{"compound": "ZrSnS2Se2", "space_group": "Pm", "system": "I substituting for Se (next to 2 Sn and 1 Zr), 1 in 8", "method": "PET-OMat-S+D3(BJ) (machine-learned potential)", "substitution energy [eV]": -0.52}
{"compound": "monoclinic In2SeS", "space_group": "Cm", "system": "two-dimensional crystal, 1 monolayer", "method": "MACE-MPA-0+D3(BJ) (machine-learned potential)", "cleavage energy Ecl [J m⁻²]": 0.30}
{"compound": "rhombohedral BiFeO3", "space_group": "R3c", "system": "Mn substituting for Fe, 1 in 6", "method": "vdW-DF-cx", "calculated maximum bandgap in the neighbourhood of the Fermi energy [eV]": 0.426, "calculated gap between the highest occupied and lowest unoccupied levels [eV]": 0.134}
{"compound": "orthorhombic titanium monosilicide", "space_group": "Cmmm", "system": "Hf atom occupying a Ti lattice site, substitution level 1/16", "method": "r2SCAN meta-GGA", "remark": "doubtful: it includes the strain energy of another functional's geometry", "substitution energy [eV]": 0.36}
{"compound": "Cs2InBiBrCl5", "space_group": "I4mm", "method": "DFT (PBE)", "calculated electronic band gap [eV]": 1.41}
{"compound": "monoclinic indium gallium aluminum nitride (InGa3Al2N6)", "space_group": "Cm", "method": "HSE06 hybrid DFT", "calculated maximum bandgap in the neighbourhood of the Fermi energy [eV]": 3.069, "calculated gap between the highest occupied and lowest unoccupied levels [eV]": 3.069}
{"compound": "Sr2N", "space_group": "R-3m", "experimental value": "a = 3.85 Å", "method": "DFT (PBEsol)", "unit cell dimension a [Å]": 3.798, "cell parameter along the c axis [Å]": 20.70}
{"compound": "rocksalt calcium monotelluride", "system": "(110) face, thickness t = 6.7 Å", "experimental value": "bulk CaTe (Fm-3m): optical gap 4.1 eV", "method": "HSE06 hybrid DFT", "calculated electronic band gap [eV]": 1.68}
{"compound": "Li2HCl", "space_group": "R-3m", "system": "(11-20) surface, 5.0 Å film", "method": "PW91", "electron affinity (EA) [eV]": 1.75}
{"compound": "triclinic cesium potassium thallium oxide (CsK3Tl4O4)", "space_group": "P1", "method": "DFT (PBEsol)", "polycrystalline longitudinal elastic wave velocity vl [km/s]": 2.395, "polycrystalline shear wave velocity [km/s]": 1.352, "θD from elastic constants [K]": 154.2}
{"compound": "trigonal B2NP", "space_group": "P3m1", "system": "(11-20) face, thickness t = 4.3 Å", "method": "DFT (PBE)", "ionization potential (IP) [eV]": 5.36}
{"compound": "C40 tantalum disilicide", "system": "(0001) face, thickness t = 10.9 Å", "method": "DFT (PBEsol)", "surface energy γ [J m⁻²]": 2.62}